1. BaSrMnSe3 (Cmcm): r²SCAN+rVV10 atomic volume 29.6 Å3/atom
2. Fe3Si (Pm-3n): DFT (r2SCAN) atomic volume 11.6 Å3/atom; vs experiment: Fe3Si (Fm-3m): volume 11.34 Å³/atom (diffraction)
3. VNiPt4 (Cmmm): DFT (r2SCAN) atomic volume 14.1 Å3/atom
4. Fe11Ti5O24 (P1): r²SCAN+U atomic volume 10.4 Å3/atom
5. Ca2MgRhO6 (C2/m): DFT (r2SCAN) atomic volume 11.4 Å3/atom
6. Rb3Ce2UTe6 (C2/m): r²SCAN+rVV10 atomic volume 39.5 Å3/atom
7. La2Rh4InSn3 (P-4m2): DFT (r2SCAN) atomic volume 21.8 Å3/atom
8. Mg2In8Sn (C2/m): DFT (r2SCAN) atomic volume 26.2 Å3/atom